{"compound": "MgAs2", "space_group": "I4122", "system": "at 4 GPa", "method": "mBEEF", "volume [Å³ per atom]": 22}
{"compound": "monoclinic RaS₂", "space_group": "C2/c, no. 15", "system": "-1.6% equibiaxial strain in (001)", "method": "HSE06", "remark": "without LO-TO splitting", "highest optical phonon frequency at Γ [cm-1]": 493}
{"compound": "monoclinic ScInGa₂N₄", "space_group": "Cm, no. 8", "method": "HSE06", "average distance from Ga to its 6 nearest neighbors [Å]": 2.174}
{"compound": "tetragonal Mg₄ZnO₅", "space_group": "I4/m, no. 87", "method": "vdW-DF3-opt2", "remark": "doubtful", "hole effective mass mh* harmonically averaged over directions [m_0]": 2.390}
{"compound": "monoclinic In₃Ga₂P₂As₃", "space_group": "C2, no. 5", "method": "TASK", "hole effective mass mh* harmonically averaged over directions [m_0]": 0.163}
{"compound": "monoclinic K₂MgZnSTe₂", "space_group": "Cm, no. 8", "system": "fixed K₂ZnCdSTe₂ cell", "method": "LDA", "computed bandgap [eV]": 2.0}
{"compound": "rhombohedral Sn₅S₂Se₃", "space_group": "R3̄m, no. 166", "method": "HSE06", "enthalpy of formation [eV per atom]": -0.4}
{"compound": "hexagonal perovskite Ba₅Ta₄O₁₅", "system": "-0.8% strain applied along the [11̄00] axis", "method": "HSE06", "mean transverse normal strain [%]": 0.223}
{"compound": "orthorhombic Ti₃TaNb₂W₃Al₃", "space_group": "Imm2, no. 44", "system": "+1% equibiaxial strain in (001)", "method": "HSE06", "strain energy [meV/atom]": 2.321, "mean biaxial stress (tension positive) [GPa]": 2.282}
{"compound": "graphite (C)", "space_group": "P6₃/mmc, no. 194", "system": "+2% axial strain along [11̄00] at fixed cross-section", "method": "rVV10", "strain energy [meV/atom]": 10.62, "tension-positive uniaxial stress [GPa]": 19.97}
{"compound": "Mg2SiO4", "space_group": "Fd-3m", "measured": "highest zone-centre phonon = 837 cm⁻¹ (spinel, powder, micro-Raman)", "method": "PBEsol", "remark": "without LO-TO splitting", "highest optical phonon frequency at Γ [cm-1]": 808}
{"compound": "cubic Ca₂AuSb", "space_group": "Fm3̄m, no. 225", "method": "HSE06", "computed direct gap Eg,dir [eV]": 0.355}